DFT results

Q: What does DFT (PBEsol) give for RuWCN (Pmm2)?
A: The theoretical VBM–CBM gap is 0.00 eV.

Q: What does DFT (LDA) give for Ag4AsH (R-3m)?
A: The theoretical VBM–CBM gap is 0.00 eV.

Q: What does GW (G0W0@PBEsol) give for rock salt lithium chloride (Fm3̄m)?
A: The theoretical VBM–CBM gap is 9.00 eV.
Measurements on LiCl (Fm-3m) find an optical gap of 8.6 eV (lowest absorption peak).

Task: estimate the hybrid DFT (HSE06) result for ordered Ba₀.₅Sr₀.₅Hf₀.₅Ti₀.₅O₃ (P4/nmm).
Answer: theoretical VBM–CBM gap 3.15 eV

Q: What does hybrid DFT (HSE06) give for ordered InP₀.₆As₀.₄ (Cm) (-1.5% [001] uniaxial strain)?
A: The theoretical VBM–CBM gap is 0.91 eV.
In the lab, InP0.6As0.4 (alloy, F-43m) shows a band gap of 0.93 eV (film, 4 K, photoluminescence).

Task: estimate the DFT (PBE) result for CsYCdSe₃ (Cmcm) (shear strain of +2.4% between the [010] and [001] directions).
Answer: theoretical VBM–CBM gap 2.20 eV
As measured, CsYCdSe3 (Cmcm) has an optical gap of 2.54 eV (for light along the 11.1 Å axis, at an unstated temperature, by optical absorption, on a single crystal).

Q: What does MS2 give for InGa₄AlN₆ (P3m1) (-1% [0001] uniaxial strain)?
A: The theoretical VBM–CBM gap is 1.18 eV.

Task: estimate the HSE06@PBE result for ordered MoSe₀.₅Te₁.₅ (P3m1) (+2% uniaxial deformation along [112̄0], cell otherwise fixed).
Answer: theoretical VBM–CBM gap 0.85 eV

Q: What does DFT (PBE) give for SrCaO2 (R-3m) (+1.2% uniaxial strain along [0001])?
A: The theoretical VBM–CBM gap is 3.41 eV.

Q: What does GW (G0W0@PBE) give for ordered W₀.₅Mo₀.₅S₁.₅Se₀.₅ (P3m1) ((0001) in-plane biaxial strain of +2.4%)?
A: The theoretical VBM–CBM gap is 0.98 eV.

Task: estimate the DFT (PBEsol) result for Pd2GeSi (Pmc21) (-3% biaxial strain in the (001) plane).
Answer: theoretical VBM–CBM gap 0.00 eV

Task: estimate the HSE06@PBE result for ordered Sn₀.₇₅Ge₀.₂₅S (Cm).
Answer: theoretical VBM–CBM gap 1.03 eV
When Sn0.75Ge0.25S (Pnma) is measured, the band gap is 1.27 eV (nanostructure, diffuse reflectance).

Task: estimate the DFT (PBEsol) result for LiCrS₂ (P3̄m1) (keeping the LiTiS₂ lattice).
Answer: theoretical VBM–CBM gap 0.30 eV

Task: estimate the optB88-vdW result for Ti4CN3 (C2/m) (+0.8% uniaxial strain along [100]).
Answer: theoretical VBM–CBM gap 0.00 eV

Task: estimate the DFT (PBEsol) result for CuAu-ordered In₀.₅Ga₀.₅Sb (shear strain of +1.8% between the [110] and [001] directions).
Answer: theoretical VBM–CBM gap 0.00 eV
Experimentally, unstrained In0.5Ga0.5Sb (alloy, F-43m) has a band gap of 0.34 eV.

Q: What does DFT (PBEsol) give for CdPb2Te3 (P-3m1) (remark: doubtful: the gap is so narrow that the bands may be crossed or inverted)?
A: The theoretical VBM–CBM gap is 0.08 eV.